First-principles data

| compound | symmetry | system | theory | V/N [A^3/atom] | measured |
|---|---|---|---|---|---|
| tetragonal SrPbTi2O6 | P4/mmm | +1.2% biaxial strain in the (001) plane | DFT-PBE | 12.5 | - |
| tetragonal Au2ZnHfS4 | I-42m | - | PET-MAD-S 1.6 (machine-learned potential) | 22.2 | - |
| monoclinic Fe4PtNi3 | C2/m | +2% biaxial strain in the (001) plane | DFT-PBEsol | 11.8 | - |
| Co2Ni | P-3m1 | - | EAM (force field) | 11.1 | - |
| HfTa2Nb2C5 | R3m | - | DFT-PBE | 11.5 | - |
| rock-salt TiC | - | - | DFT-PBE | 10.2 | volume = 10.13 Å³/atom (diffraction) |
| rhombohedral In2Ga2Sb3P | R3m | - | PBE+D3 | 30.4 | - |
| AlB2-type HfB2 | - | - | DFT-PBEsol | 9.8 | volume = 9.90 Å³/atom (diffraction) |
| rhombohedral YInTeSe | R3m | - | DFT (LDA) | 28.6 | - |
| rhombohedral Cd6GaBi | R-3m | - | DFT-PBE | 24.6 | - |
| cubic Li2IrCd | F-43m | - | rev-vdW-DF2 | 15.6 | - |
| NiSi | Cmmm | - | DFT-PBE | 11.5 | NiSi (Pnma): volume = 12.09 Å³/atom (diffraction) |
| tetragonal BaSrTi2O6 | P4mm | -2% biaxial strain in the (110) plane | DFT-PBEsol | 11.9 | - |
| monoclinic Ba2BiTaO6 | - | - | DFT-PBEsol | 15.7 | - |
| monoclinic Cr4Bi2O9F2 | C2/m | - | PBE+U | 12.2 | - |
| monoclinic BaFeInF7 | C2/c | - | PBE+U | 15.0 | - |